Cs2CrO4 (#63), treated as non-magnetic / PBE / mass per unit volume: 3.78 g/cm^3 / atomisation energy per atom: 4.61 eV/atom; vs experiment: Cs2CrO4 (orthorhombic, Pnma): density 4.237 g/cm³ (298 K)
NaLi(BF4)2 (#216) / PBE / ΔHf: -2.88 eV/atom
AuCrS2 (#166) / PBE / mass per unit volume: 6.78 g/cm^3 / atomisation energy per atom: 3.85 eV/atom
Nb3B8 (C2/m) / PBE / incompressibility: 253 GPa
ZnAl3SiN5 (P1) / r²SCAN / shear modulus μ: 129 GPa / modulus of elasticity in tension: 322 GPa
MnAu2Zn (#225) / r²SCAN / volume: 16.0 A^3/atom
Hf2TiNbTe2 (#99) / r2SCAN+rVV10 (remark: the magnetic order is undecided) / highest magnetic moment on any atom: 0.57 Bohr magnetons / magnetic polarization J: 0.11 T / magnitude of the spin polarisation of the Fermi-level density of states: 23 % / energy gain of the FM state over the most stable alternative spin configuration: 3 meV per magnetic atom
AuAsO4 (#15) / r2SCANh / net magnetization: 0.00 μB/atom
Ba3Pb4Te7 (#146) / HSE06 / computed Eg: 2.30 eV
Ca2P2S6 (P21/c) / r²SCAN / mass per unit volume: 2.50 g/cm^3 / energy relative to competing phases: -126 meV atom⁻¹ / atomisation energy per atom: 4.11 eV/atom
NaCaYF6 (#143) / r2SCAN+rVV10 / mass per unit volume: 4.11 g/cm^3 / energy relative to competing phases: -10 meV atom⁻¹ / atomisation energy per atom: 5.59 eV/atom
NaBO2 (#14) / r²SCAN / volume: 12.8 A^3/atom; vs experiment: NaBO2 (R-3c): volume 11.08 Å³/atom (diffraction)
KTiF4 (Immm) / r2SCAN+U / net magnetization: 0.00 μB/atom
Cs2CuBr4 (#62) / a test of r2SCAN+rVV10's magnetic order (no splitting calculated) / HSE06 mean altermagnetic band splitting: 0.000 eV
BaAlSi (#187) / r²SCAN / volume: 27.9 A^3/atom
SrRh6As4 (P-6m2) / PBE / incompressibility: 165 GPa
TlAl3Te5 (#4) / r²SCAN / mass per unit volume: 4.90 g/cm^3 / energy relative to competing phases: 39 meV atom⁻¹ / atomisation energy per atom: 3.22 eV/atom
CsAg2F6 (#97) / r²SCAN / volume: 17.9 A^3/atom
NaBaInAs2 (#119) / HSEsol / ΔHf: -0.76 eV/atom
β-NaGaO2 / HSE06 / computed lowest direct bandgap: 4.65 eV / mass per unit volume: 3.91 g/cm^3 / energy relative to competing phases: -136 meV atom⁻¹; vs experiment: density 3.91 g/cm³ (β-NaFeO2 type)
S2O7I3Cl3 (P1) / r2SCAN+D4 / energy relative to competing phases: 18 meV atom⁻¹
Eu2IF3 (#164) / r2SCAN+rVV10 / volume: 19.4 A^3/atom
Rb2K7Cl9 (Amm2) / r2SCAN+rVV10 / computed lowest direct bandgap: 4.74 eV
RbPuO3 (#140) / r²SCAN / computed lowest direct bandgap: 1.08 eV
Ba2NiOsO6 (#186) / r²SCAN / highest magnetic moment on any atom: 1.63 Bohr magnetons / magnetic polarization J: 0.34 T / magnitude of the spin polarisation of the Fermi-level density of states: 100 % / energy gain of the FM state over the most stable alternative spin configuration: 6.4 meV per magnetic atom; vs experiment: Ba2NiOsO6 (P-3m1): ordered moment 1.47 μB (for Ni, 5 K, neutron powder diffraction), saturation moment per atom 0.071 μB (powder, 5 K, SQUID isothermal magnetization)
Zr3V5N4 (#25), treated as non-magnetic / PBE / volume: 12.3 A^3/atom
ZrCoSi3 (#65) / PBE / shear modulus μ: 92 GPa / modulus of elasticity in tension: 231 GPa
HgCl2 (#62) / r2SCAN+D4 / mass per unit volume: 5.53 g/cm^3 / energy relative to competing phases: -97 meV atom⁻¹; vs experiment: density 5.44 g/cm³ (orthorhombic, 298 K)
Rb2HgF6 (#139) / r²SCAN / computed lowest direct bandgap: 1.21 eV
CsPbO(CO3) (P1) / r²SCAN / ΔHf: -1.50 eV/atom
BeMnSiO4 (#82) / PBE0 / electronic band gap at the PBE0 level: 5.67 eV
La2NiCrO6 (P-1) / r2SCAN+U / mass per unit volume: 6.85 g/cm^3